Task: estimate the GFN1-xTB (tight binding) result for B5N3PAs (space group Imm2) (+3% isotropic strain within the (100) plane).
Answer: total energy per atom referenced to zero strain 28.41 meV/atom and mean in-plane stress (negative in compression) 17.13 GPa

Task: estimate the DFT-LDA result for LuTlSSe (space group P-6m2).
Answer: ΔE_f -1.4 eV per atom

Task: estimate the r2SCAN meta-GGA result for SrCuAg (space group P-6m2).
Answer: mass density 5.887 g cm⁻³, nearest-neighbor distance averaged over all atoms 2.843 Å, a 4.504 Å, cell parameter along the c axis 4.159 Å and ⟨d_NN⟩ (Cu site, 3-fold coordination) 2.600 Å

Task: estimate the HSE06 hybrid DFT result for CaMn2Si2N (space group I4/mmm) (remark: not the ground state; doubtful; without LO-TO splitting).
Answer: highest Γ-point phonon frequency 1018 cm-1

Task: estimate the r2SCAN meta-GGA result for ScInAlN3 (space group P3m1) (remark: doubtful).
Answer: directionally averaged hole effective mass (harmonic mean) 0.695 m_e

Task: estimate the rVV10 result for Sr2HfZr2O8 (space group C2/m).
Answer: electron effective mass m* 1.60 m_e

Q: What does r2SCAN meta-GGA give for W3VSi2C6 (space group P3m1)?
A: The cell volume per atom is 12 Å³/atom.

Task: estimate the HSE12 result for copper (+1.5% isotropic strain within the (110) plane).
Answer: density of states N(E) averaged over approximately E_F ± 0.2 eV 0.210 states/eV per atom and mean Fermi velocity ⟨v_F⟩ 15.53 10⁵ m/s

Task: estimate the r²SCAN+rVV10+SOC result for Cu4Ag (space group C2/m).
Answer: theoretical band gap E_g 0.0 eV

Q: What does HSE06 hybrid DFT give for Bi2SiO5 (space group Cmc21)?
A: The theoretical band gap E_g is 4.1 eV.

Q: What does DFT (PBEsol) give for Al3Au2Zn (space group P4/mmm)?
A: The ΔE_f is -0.2 eV per atom.

Q: What does r2SCAN meta-GGA give for PbCd3TeSSe2 (space group Cm)?
A: The low-frequency dielectric constant is 12.

Task: estimate the DFT (PBEsol) result for Cs2Li2Cd2Se3S (space group C2).
Answer: bulk elastic modulus 25 GPa

Q: What does HSE06 hybrid DFT give for Mg2CdHgSe4 (space group Pm)?
A: The min. optical phonon freq. at Γ (imag. as negative) is 23.61 cm-1.

Q: What does mBEEF give for Ag2Bi2SeTe3 (space group C2/m) (remark: doubtful: the gap is so narrow that the bands may be crossed or inverted)?
A: The theoretical band gap E_g is 0.1 eV.

Task: estimate the DFT (PBEsol) result for CdHgSe2 (space group P3m1) (2/2 superlattice) (remark: doubtful).
Answer: average lattice thermal conductivity at 300 K 1.451 W/(m K) and lattice thermal conductivity (κ_xx + κ_yy + κ_zz)/3 at 300 K with one isotope per element 1.463 W/(m K)

Q: What does rVV10 give for SiTeI (space group C2/m) (remark: doubtful: it relaxed to a cell whose proportions differ from the given one's by over 8%)?
A: The cell volume per atom is 36 Å³/atom.

Task: estimate the r2SCAN meta-GGA result for Cs2Sn2Br2Cl3I (space group Amm2).
Answer: electron effective mass m* 0.22 m_e

Q: What does DFT (PBEsol) give for Ca2CuPt3 (space group R-3m)?
A: The shear sound speed (polycrystalline) is 2.257 km/s and the Debye temperature (elastic) is 288.5 K.

Q: What does HSE06 hybrid DFT give for Zr4Si3Ge5 (space group Cm)?
A: The ΔE_f is -0.7 eV per atom.

Q: What does DFT (PBEsol) give for Rb2BiSbO4 (space group C2) (-1.5% uniaxial deformation along [100])?
A: The cell volume per atom is 21 Å³/atom.

Q: What does GLLB-SC give for Sr2CdSe2F2 (space group P-4m2) (remark: doubtful)?
A: The directionally averaged hole effective mass (harmonic mean) is 0.845 m_e.

Q: What does rSCAN give for In2AlNAs2 (space group P3m1)?
A: The density of states N(E) averaged over approximately E_F ± 0.2 eV is 0.083 states/eV per atom.

Q: What does r2SCAN meta-GGA give for Ga4AlP3As2 (space group R3m) (-3% biaxial strain in the (10-10) plane)?
A: The low-frequency dielectric constant is 11.

Q: What does DFT-LDA give for LiBaAs (space group P-6m2)?
A: The isotropic shear modulus μ (Hill approximation) is 26.06 GPa, the Young's modulus E in the Hill approximation is 64.46 GPa, the elastic constant C11 is 83.21 GPa, the elastic constant C12 is 24.73 GPa and the elastic constant C13 is 16.40 GPa.

Q: What does WC give for NbNiB (space group P-62m) (remark: doubtful: the average over energy may be far from the value at the Fermi level itself, and can even change the other way)?
A: The density of states N(E) averaged over approximately E_F ± 0.2 eV is 0.455 states/eV per atom.

Q: What does DFT (PBEsol) give for ZnMg3S3Se (space group R3m) (+1.5% biaxial strain in the (11-20) plane, other dimensions held)?
A: The low-frequency dielectric constant is 8.

Q: What does HSE06 hybrid DFT give for BaSbO3 (space group R-3) (-0.75% isotropic strain within the (11-20) plane) (remark: without LO-TO splitting)?
A: The highest Γ-point phonon frequency is 652 cm-1.
Experiment gives unstrained BaSbO3 (breathing-distorted cubic perovskite, Fm-3m) a highest zone-centre phonon of 672 cm⁻¹ (powder, Raman scattering).

Q: What does r2SCAN meta-GGA give for HgZn3Se2Te2 (space group R3m)?
A: The ΔE_f is -0.5 eV per atom.

Task: estimate the PET-OMat-S+D3(BJ) (machine-learned potential) result for In3Ga4As7 (space group R3m) (remark: without LO-TO splitting).
Answer: highest Γ-point phonon frequency 260 cm-1

Q: What does optB88-vdW give for Ba5Ca3Cd2 (space group P1) (remark: doubtful: it includes the strain energy of another functional's geometry)?
A: The ΔE_f is -0.1 eV per atom.

Task: estimate the HISS result for AgLaYAl (space group F-43m) (on the lattice of MgLaYAl).
Answer: density of states N(E) averaged over approximately E_F ± 0.2 eV 0.594 states/eV per atom and mean Fermi velocity ⟨v_F⟩ 3.310 10⁵ m/s